ZrSeS2 (space group P21/m) / DFT (r2SCAN) / r2SCAN electronic dielectric constant: 8.20
Sc2Sn3TeO12 (space group Cmmm), temperature: 300 / DFT (r2SCAN) / c-axis lattice thermal conductivity at room temperature from the Boltzmann transport equation with r2SCAN: 26.45 W/(m K) / relative increase in r²SCAN κ_lat at room temperature on removing phonon-isotope scattering: 2.7 %
K2CuOsO6 (space group I4/mmm, no. 139) / r2SCAN+U / E_f: -1.4 eV per atom
La2MoO6 (space group I41/acd, no. 142) / hybrid DFT (HSE06) / computed band gap: 4.0 eV; vs experiment: optical gap 3.65 eV (at an unstated temperature, by reflection spectroscopy, on a powder)